Calculated properties

At the r2SCAN+rVV10 level, AuLaSb2 in P4/nmm, tetragonal shows a D_calc of 9.21 g/cc, an E_compound − E_competing phases of 32 meV per atom, a cohesive energy of 4.25 eV per atom and an electronic density of states at the Fermi level N(E_F) of 0.24 per eV per atom. According to PBEsol, TlPbBi in P-6m2 has an electron-phonon-coupling-weighted log-average phonon energy of 4.3 meV, a clean-limit London penetration depth of 41 nm, a ξ_0 (clean limit) of 164 nm, a spread of SC gap Δ(k) over the FS of 40 % and a λ_ep⟨(ħω)²⟩ of 36 meV². At the r2SCAN level, AgBiS2 in R-3m shows a static dielectric constant κ of 90.9. At the rev-vdW-DF2 level, Hg3SnF6 in P-1 shows a cell volume per atom of 19.9 Å³ per atom. At the r2SCAN+rVV10 level, LaPb3O4Cl in I4mm, tetragonal (remark: without LO-TO splitting) shows a top zone-centre optical mode of 504 cm^-1. According to r2SCAN+rVV10, AcCl3 in P63/m has a D_calc of 4.84 g/cc, an E_compound − E_competing phases of -1471 meV per atom and a cohesive energy of 4.91 eV per atom. As measured, it has a density of 4.81 g/cm³. According to HSE06, BiPbO2Br in Cmcm, orthorhombic has an E_f of -1.18 eV per atom. According to r2SCAN, Ta3Ca4NaS12 in P21/c, monoclinic has a D_calc of 3.35 g/cc, an E_compound − E_competing phases of 29 meV per atom and a cohesive energy of 5.07 eV per atom. At the r2SCAN+rVV10 level, Nb2LiSe4 in R-3m, rhombohedral shows a calculated bandgap of 0.00 eV. According to r2SCAN+rVV10, Pb2(SeO3)F2 in Cm has a D_calc of 7.45 g/cc, an E_compound − E_competing phases of 38 meV per atom and a cohesive energy of 4.06 eV per atom. According to r2SCAN+rVV10 with independent particles and G0W0's gap, at 157 nm, BeOHF in Pna21, orthorhombic (gap: G0W0, wavelength: 157, thickness: 500) has a refractive index at 157 nm (for photon energies below the direct gap) of 1.48 and a birefringence at 157 nm (if below the direct band gap) of 0.036. According to r2SCAN, ZrSi2 in Cmcm has an E_f of -0.66 eV per atom. Experimentally, it has a formation enthalpy of -162 kJ/mol. According to r2SCAN, Hf2BiRbO6 in R3, rhombohedral (remark: without LO-TO splitting) has a top zone-centre optical mode of 807 cm^-1. At the r2SCAN level, ReMo2NbTe8 in Pmm2, orthorhombic shows an electron effective mass m* of 1.74 m_e. According to PBEsol, Zr2CSb in P63/mmc, hexagonal (wavelength: 450, thickness: 10) has a CIELAB chroma C*_ab of 2, a solar absorptance of a flat surface of 43 %, a luminous transmittance in daylight (10 nm film) of 28 %, a width of the energy window where the principal components of Re ε differ in sign of 0.00 eV and a polarization contrast in reflectance at 450 nm of 4 points. According to anisotropic Eliashberg theory in PBEsol, YLa in R-3m, rhombohedral has a superconducting transition temperature from anisotropic Eliashberg theory of 5.8 K. Experimentally, YLa (phase not stated) has a superconducting temperature of 1.7 K. At the r2SCAN+rVV10 level, KAu2Bi in P4/nmm shows an electron DOS mass of 0.22 m_e, an electron effective mass in the lightest direction of 0.11 m_e, a m*_e along the heaviest axis of 0.86 m_e, an energy of the next band above the CBM at the same k-point, relative to the CBM of 1.14 eV, a hole density-of-states effective mass of 3.17 m_e and a hole effective mass in the lightest direction of 0.76 m_e. According to rev-vdW-DF2, BeIBr in P3m1, trigonal has a D_calc of 4.37 g/cc. At the optB86b-vdW level, Tl2SeO3 in Cc, monoclinic shows a cell volume per atom of 20.4 Å³ per atom. At the r2SCAN level, GeSi in P-6m2, hexagonal shows a D_calc of 3.92 g/cc, an E_compound − E_competing phases of 24 meV per atom and a cohesive energy of 4.25 eV per atom. At the HSE06 level, cristobalite-type BPO4 in I-4, tetragonal shows a cell volume per atom of 10.7 Å³ per atom. When it is measured, the volume is 10.38 Å³/atom (diffraction). According to r2SCAN, TlNbSBr4 in C2 has a cell volume per atom of 31.6 Å³ per atom. According to HSE06, In2K2SiS4 in P21, monoclinic has a calculated bandgap of 2.44 eV. According to r2SCAN, for the best-conducting or the mean polarisation, Ra3BaPt2 in R3m (wavelength: 633, thickness: 10) (remark: above a zero of ε1 at 2.17 eV that is too damped to count) has a lowest plasmon energy for the most conductive or the average polarisation of 6.32 eV.